| Crystal | Symmetry | Case | Method | Theoretical band gap [eV] | experiment |
|---|---|---|---|---|---|
| Pb₂ScNbO₆ | P4/mmm, No. 123 | - | LAK | 1.97 | Pb2ScNbO6 (alloy, Pm-3m): band gap 3.2 eV (optical absorption edge) |
| Ge2SbBiSe5 | P3m1 | - | rVV10 | 0.18 | - |
| PbBr₂ | P6₃mc, No. 186 | - | GLLB-SC | 4.49 | PbBr2 (Pnma): optical gap 3.93 eV (8 K, two-photon excitation spectroscopy) |
| NaInRe₂O₈ | I-4, No. 82 | - | LDA+U | 1.68 | - |
| Pb₂MgS₂Se | P-3m1, No. 164 | - | RPBE | 0.41 | - |
| ZnCdB4H16 | Cmm2 | - | LDA | 3.46 | - |
| cubic AlP | - | - | vdW-DF2 | 2.00 | band gap 2.45 eV (300 K, indirect) |
| FeSi-type RuSi | P2₁3, No. 198 | - | GGA-PBEsol | 0.22 | band gap 0.31 eV (activated resistivity) |
| ZrSe2 | P42/nmc | - | LDA | 0.34 | ZrSe2 (P-3m1): optical gap 1.2 eV (nominal composition, actually Se-deficient, optical measurements) |
| WCo₂Ni₂Si₇ | R3m, No. 160 | +1% biaxial strain parallel to (0001), zero out-of-plane strain | GGA-PBEsol | 0.00 | - |
| α-quartz SiO2 | P3221 | - | HSE | 7.55 | band gap 9.0 eV (quartz, approximate) |
| K2NaGaAs2 | Ibam | -2% biaxial strain in the (001) plane | PBE0@PBE | 2.40 | - |
| WTi2CrN4 | P-3m1 | on the lattice of WMo2CrN4 | GGA-PBE | 0.00 | - |
| Li₄AgCuAs₂ | R3m, No. 160 | - | GGA-PBE | 0.00 | - |
| HgZnTe2 | R3m | - | HSE06@PBE | 0.80 | - |
| Al2PAs | R3m | - | LAK | 2.13 | - |